Q: What does LDA give for a sheet of Zr2TiSn2Se10 in C2/m (1 layer) (remark: doubtful: it includes the strain energy of another functional's geometry)?
A: The ΔEf is -0.84 eV atom⁻¹.

Q: What does PBEsol give for a sulfur substitutional on oxygen (SO) (6-fold site) in tetragonal STO (1/24 substitution)?
A: The substitutional energy is 4.26 eV.

Q: What does HISS give for a (110)-oriented surface of tetragonal FeMn4Ta5 in No. 123 (4.3 Å thick film) (remark: doubtful)?
A: The degree of spin polarisation around EF is -25.38 %.

Task: estimate the PBEsol result for TiMnO4 in Cccm.
Answer: largest local spin magnetic moment μ_spin 2.474 μ_B

Task: estimate the DD-r2SCANH result for monoclinic Bi2Si2O7 in No. 12.
Answer: calculated energy band gap 4.31 eV

Task: estimate the PET-OMAD-S (machine-learned potential) result for trigonal Al6CuPt3 in No. 156.
Answer: elastic stiffness constant C44 67.59 GPa, ν_VRH 0.279, vL (polycrystal) 5.152 km/s, transverse acoustic velocity vT in polycrystalline form 2.851 km/s and Debye temperature from elastic constants 378.5 K

Task: estimate the r²SCAN result for a neutral palladium-on-silver antisite (PdAg) in tetragonal AgNiPd6 in No. 123 (periodic cell with 32 atoms).
Answer: near-Fermi-level density of states (DOS, window half-width ≈ 0.4 eV) 1.081 states/eV per atom, degree of spin polarisation around EF -44.17 %, cell spin magnetic moment 11.91 μ_B and largest local spin magnetic moment μ_spin 1.132 μ_B

Task: estimate the HISS result for a neutral vacant chlorine site (VCl) in a sheet of CoFCl (periodic cell with 36 atoms) (remark: doubtful).
Answer: conduction band minimum below the vacuum level 4.46 eV

Task: estimate the PET-MAD-S 1.6 (machine-learned potential) result for a cadmium substitutional on indium (CdIn) (site 2 of 4) in trigonal BiSnAu3In4 in No. 156 (1/16 substitution).
Answer: substitutional energy 0.05 eV

Task: estimate the r2SCAN+rVV10 result for a sheet of V2CdBr6.
Answer: largest local spin magnetic moment μ_spin 2.705 μ_B

Task: estimate the r²SCAN result for a (100)-oriented surface of orthorhombic Hg4CdS2Se3 in No. 44 (4.3 Å thick film).
Answer: conduction band minimum below the vacuum level 4.26 eV

Task: estimate the vdW-DF3-opt2 result for a (110)-oriented surface of tetragonal PbSrSe2 in No. 123 (9.2 Å thick film).
Answer: conduction band minimum below the vacuum level 3.57 eV

Q: What does LDA give for a (110)-oriented surface of tetragonal Sc5As4Se in No. 87 (12.1 Å thick film)?
A: The near-Fermi-level density of states (DOS, window half-width ≈ 0.2 eV) is 0.232 states/eV per atom.

Task: estimate the r²SCAN result for a (001)-oriented surface of monoclinic Nb2Ta8Zr in No. 12 (7.1 Å thick film).
Answer: near-Fermi-level density of states (DOS, window half-width ≈ 0.2 eV) 1.073 states/eV per atom

Task: estimate the rMS-RPBEl result for a (110)-oriented surface of monoclinic SnIn2Br2I2 in No. 12 (12.4 Å thick film).
Answer: calculated minimum direct energy gap 2.051 eV

Task: estimate the r²SCAN result for a (001)-oriented surface of orthorhombic antiperovskite Sr3SiO (7.0 Å thick film).
Answer: calculated minimum direct energy gap 0.340 eV
Measurements on Sr3SiO (Pnma) find an optical gap of 0.84 eV (from a Tauc plot for a direct gap, at room temperature, by diffuse reflectance, on a pressed powder).